| Compound | Symmetry | Case | Theory | Volume [Å³ per atom] | lab value |
|---|---|---|---|---|---|
| gray tin (Sn) | - | under uniaxial strain of +1% in the [111] direction | GGA-PBE | 37.5 | unstrained Sn (Fd-3m): volume 34.19 Å³/atom (diffraction) |
| BaCd3O4 | Pm-3m | - | PET-OMAD-S (machine-learned potential) | 15.1 | - |